Calculated properties

GGA-PBEsol predicts that a neutral Cs vacancy (V(Cs)) in cesium beryllium iodide CsBe2I5 [C2] (pure-element reservoirs, 32-atom supercell) has a defect formation enthalpy ΔHf of 4.31 eV.
GGA-PBEsol gives the (001) surface of Co2Pd3Ni4 [C2/m] (11.0 Å film) a mean density of states in a window of roughly ±0.2 eV centred on EF of 1.295 states/eV per atom, a spin polarization near EF of -74.70 % and a highest spin moment of any atom of 2.065 μB.
PBEsol+D3(BJ) gives the cesium gallium chloride CsGaCl3 [P-1] a directionally averaged hole effective mass (harmonic mean) of 1.882 m_e.
HSE gives Sr3Ta2O7 [I4/mmm] a mean density of states in a window of roughly ±0.4 eV centred on EF of 0.188 states/eV per atom.
LDA gives a thin film exposing the (100) face of scandium selenide Sc2Se (thickness ≈ 7 Å) an E_vac − EF of 3.68 eV.
GGA-PBEsol gives the lanthanum nickel copper oxide La2NiCuO6 [R-3] an E_form of -2.19 eV atom⁻¹.
r²SCAN gives a neutral Al-on-Ta antisite (Al(Ta)) in Ta2Zn3Al3 intermetallic [Pmmm] (supercell of 32 atoms) a mean density of states in a window of roughly ±0.4 eV centred on EF of 0.296 states/eV per atom.
sX-LDA predicts that barium hexafluoroplumbate(11-20) surface [R-3] (film thickness 7.4 Å) has an IP of 11.52 eV.
r2SCAN+rVV10 predicts that the (10-11) surface of CoNi [R-3m] (8.5 Å film) (remark: doubtful: it includes the strain energy of another functional's geometry) has a γ_surf of 2.83 J m⁻².
PET-OMat-S (machine-learned potential) predicts that a Zn-for-Mg substitution (Zn(Mg)) (4-fold site) in magnesium germanide [P31m] (1 out of 18) has a ΔE_sub of 0.30 eV.
LDA gives a (110) slab of Mo3Cr4 intermetallic [I4/mmm] (film thickness 8.4 Å) (remark: doubtful: it includes the strain energy of another functional's geometry) a γ_surf of 3.36 J m⁻².
PET-OMAD-S (machine-learned potential) predicts that Cd2HgS3 [Cmc21] has an atomic volume of 24.9 A^3/atom.
HISS gives a (110) slab of scandium indium aluminum nitride Sc2InAlN4 [P4mm] (film thickness 6.7 Å) a theoretical VBM–CBM gap of 2.61 eV.
Experiment gives TiN (Fm-3m) a volume of 9.49 Å³/atom (diffraction). GGA-PBEsol predicts that titanium nitride [P-62m] has an atomic volume of 10.3 A^3/atom.
r²SCAN gives a Sr-for-K substitution (Sr(K)) in K3B6O10Br [R3m] (1 out of 6) a ΔE_sub of 0.65 eV.
r²SCAN predicts that a neutral Mn-on-I antisite in Mn2GeI6 [P-31m] (27-atom cell, from the pure elements) (remark: not the ground state; doubtful: it includes the strain energy of another functional's geometry) has a defect formation enthalpy ΔHf of 2.76 eV.